First-principles data

4H-zinc sulphide (space group P6_3mc) | PBE (remark: without LO-TO splitting) | highest phonon wavenumber at q = 0 (without LO–TO splitting): 327 cm^-1; vs measured: ZnS (F-43m): highest zone-centre phonon = 277 cm⁻¹ (Raman scattering at room temperature)
ZnNiZr6 (space group Pm-3), +0.8% [111] uniaxial strain | PBEsol | electronic DOS in a window of about ±0.2 eV centered on the Fermi energy: 1.285 states/eV per atom | E_strain: 0.131 meV atom⁻¹ | uniaxial stress (tension positive): 0.321 GPa
hexagonal CsMgCl3 (space group P63/mmc), -1.5% biaxial strain in the (0001) plane | HSE06 | calculated bandgap: 6.57 eV; vs measured: unstrained CsMgCl3 (P63/mmc): band gap = 8.5 eV
Bi2MnCa (space group P4/nmm), [110]–[001] shear strain: +4.5% | PW91 (remark: not the ground state) | calculated bandgap: 0.00 eV; vs measured: unstrained Bi2MnCa (P4/nmm): band gap = 0 eV (a metal, no gap)
perovskite KTO | PBEsol (remark: doubtful) | lowest zone-center optical phonon frequency (negative if imaginary): 49.68 cm^-1
Sn2AlLiO6 (space group P4/mmm) | PBE | mean atomic volume: 12.8 A^3/atom
ordered Hf0.5Zr0.5C (space group Fd-3m) | PET-MAD-S 1.6 (machine-learned potential) | mean atomic volume: 12.8 A^3/atom
ordered In0.4Al0.6P0.6As0.4 (space group R3m), under biaxial strain of +2.4% in the (0001) plane | SCAN | directionally averaged hole effective mass (harmonic mean): 0.329 m₀
tetragonal hafnia, at 20 GPa | HSE06@PBE | calculated bandgap: 6.33 eV; vs measured: HfO2 (phase not stated) at ambient pressure: band gap = 6.0 eV
BP (boron phosphide) (space group F-43m), in the unit cell of BAs | r²SCAN | conduction-band effective mass: 0.31 m₀; vs measured: unstrained BP (zincblende, F-43m): electron mass = 0.67 m_e (300 K)
Pb3HfTi2O9 (space group P4mm) | PBE | directionally averaged hole effective mass (harmonic mean): 0.616 m₀ | shear modulus (VRH average): 31.39 GPa | Young's modulus (Voigt–Reuss–Hill average): 80.19 GPa | elastic stiffness coefficient c11: 184.3 GPa | elastic stiffness coefficient c12: 80.80 GPa
CSi2O6 (space group C2) | PBEsol | theoretical density: 2.922 g/cc | average nearest-neighbor distance ⟨d_NN⟩: 1.488 Å | lattice parameter a: 7.569 Å | unit-cell edge length b: 4.843 Å | lattice parameter c: 5.092 Å | β (conventional cell): 91.18 °
NiTiZnO4 (space group Imma) | PET-OMat-S (machine-learned potential) | shear modulus (VRH average): 71.23 GPa | Young's modulus (Voigt–Reuss–Hill average): 186.3 GPa
ordered MgS0.5Se0.5 (space group P3m1) | r²SCAN | theoretical density: 2.724 g/cc | average nearest-neighbor distance ⟨d_NN⟩: 2.483 Å | lattice parameter a: 4.104 Å | lattice parameter c: 26.69 Å | average nearest-neighbor distance at the 4-coordinate Mg site: 2.511 Å
VTi7 (space group P-6m2), under biaxial strain of +1% in the (0001) plane | PBEsol | electronic DOS in a window of about ±0.2 eV centered on the Fermi energy: 1.365 states/eV per atom | E_strain: 1.090 meV atom⁻¹ | half-trace of the in-plane stress tensor (compression negative): 1.575 GPa
Fe3CoTe4 (space group P-4m2) | rev-vdW-DF2 | ΔE_f: -0.04 eV/atom
MoTi2HfN4 (space group P3m1), at 3 GPa | PBEsol | electronic DOS in a window of about ±0.2 eV centered on the Fermi energy: 0.557 states/eV per atom
NiAs-type barium oxide (space group P6_3/mmc), -1.6% [1-100] uniaxial strain | vdW-DF | directionally averaged hole effective mass (harmonic mean): 0.814 m₀ | E_strain: 1.306 meV atom⁻¹ | uniaxial stress (tension positive): -1.216 GPa
PdCs2C2 (space group P-3m1) | MACE-MPA-0 (machine-learned potential) | mean atomic volume: 29.9 A^3/atom; vs measured: volume = 29.02 Å³/atom (diffraction)
Ni2NaF6 (space group P4_2nm) | r²SCAN | magnetization M: 0.00 μB/atom
Ni4Co2FeMn (space group Pmm2), under biaxial strain of +0.75% in the (001) plane | PBEsol | magnetization M: 1.31 μB/atom
Pb2TiNbO6 (space group P4/mmm) | PBE (remark: doubtful: it includes the strain energy of another functional's geometry) | ΔE_f: -2.13 eV/atom
ordered Mg0.75Zn0.25S (space group Pm-3m) | r²SCAN | mean atomic volume: 17.3 A^3/atom
Mn2FeGe (space group Ama2), -4.5% uniaxial strain along [001] | PBE | magnetization M: 1.21 μB/atom